Calculations on TiWSiGe (No. 25) with LDA+SOC (remark: doubtful: it includes the strain energy of another functional's geometry) yield an E$_{f}$ of -0.3 eV per atom.

With r2SCAN+D3(BJ), we obtain for Na$_{2}$CdF$_{2}$Cl$_{2}$ (No. 123) an E$_{f}$ of -2.1 eV per atom.

In the lab, MoTe2 (P63/mmc) at ambient pressure shows a volume of 24.96 Å³/atom (diffraction). With rev-vdW-DF2, we obtain for 1T-molybdenum(IV) telluride (at 1 gigapascals) a V/N of 25 Å³/atom.

Calculations on Pb$_{4}$SnSeTe$_{4}$ (No. 44) (uniaxial strain ∥ [001]: -1.2%) with LAK yield a calculated band-gap energy of 0.7 eV.

Calculations on TiZr$_{5}$N$_{6}$ (No. 187) with optB88-vdW yield an electronic density of states near the Fermi level (within about 0.4 eV) of 0.306 states/eV per atom.

Calculations on Na$_{8}$VBi$_{4}$ (No. 227) with PBE yield a maximum local spin moment of 1.550 μ_B.

In experiments on NbAs (tetragonal, I41md), the bulk modulus is 179.6 GPa (powder, 300 K, high-pressure XRD). Calculations on NbAs (I41md) (on the lattice of NbP) with AM05 yield an incompressibility of 275 GPa.

With PBE+D3(BJ), we obtain for B$_{2}$NSb (No. 35) a V/N of 15 Å³/atom.

Calculations on SrPbTi$_{2}$O$_{6}$ (No. 121) (uniaxial strain ∥ [001]: +1%) with PBE yield a V/N of 12 Å³/atom.

Experiment gives CdSe (P63mc) a hole mass of 0.6 m_e. Calculations on cadmoselite (cadmium(II) selenide) with r2SCAN+D3(BJ) yield a direction-averaged hole mass m$_{h}$ (harmonic mean) of 0.271 m₀.

With bond-order (force field), we obtain for Cd$_{3}$Se$_{2}$Te (No. 156) (uniaxial strain ∥ [0001]: +1.5%) a V/N of 30 Å³/atom.

Experimentally, K2TeCl6 (Fm-3m) has a volume of 28.96 Å³/atom (diffraction). Calculations on cubic potassium hexachlorotellurate(IV) with PET-OMat-S (machine-learned potential) yield a V/N of 31 Å³/atom.